Simulation summary

Compound	Symmetry	System	Theory	Remark	Result	experiment
MgCuPb2O4	P4/mmm, no. 123	-	LDA	-	volume 15 Å³ per atom	-
tetragonal Al2 Ga1 In1 N4	P-42m	under +2.25% shear between [110] and [001]	HSE06@PBE	-	calculated band gap 3.1 eV	-
fluorite-type TiH$_{2}$	-	-	PBEsol	-	volume 7 Å³ per atom	volume 7.42 Å³/atom (diffraction)
perovskite SrFeO$_{3}$	-	-	PBEsol	-	volume 11 Å³ per atom	-
Sb4SeTe5	P1	-	PBE+D3(BJ)	doubtful: it relaxed to a cell whose proportions differ from the given one's by over 8%	formation energy -0.1 eV per atom	-
trigonal Au$_{3}$Ag$_{2}$Cu$_{2}$Al$_{2}$	#156	external pressure of 6 GPa	LDA	-	density of states within about 0.2 eV of the Fermi level 0.272 states/eV per atom	-
rhombohedral Zr$_{3}$Ge$_{3}$N$_{8}$	#166	-	GLLB-SC	-	hole mass (harmonic mean over directions) 0.794 m_e	-
orthorhombic WNbIr$_{2}$Co$_{4}$	#38	-	r2SCAN	doubtful	net magnetic moment 0.4 μB per atom	-
hexagonal RbGaTe$_{2}$	#194	-	PET-OMat-S (machine-learned potential)	-	formation energy -0.5 eV per atom	-
demicheleite-(Br) (BiSBr)	-	under biaxial strain of -4.5% in the (100) plane, other dimensions fixed	PBE+D3(BJ)	-	mean distance to the nearest neighbour 2.770 Å; shortest distance from S to its first shell of neighbours 2.647 Å; longest distance from S to its first shell of neighbours 2.680 Å	-
tetragonal Na$_{4}$CuMnF$_{8}$	#123	-	PBE+U	-	volume 14 Å³ per atom	-
tetragonal CdCuO$_{2}$	#123	-	PBE+D3(BJ)	-	density 7.406 g/cm³; mean distance to the nearest neighbour 2.070 Å; lattice constant a 3.863 Å; lattice constant c 3.124 Å; mean distance from the Cu site to its 4 nearest neighbours 1.932 Å	-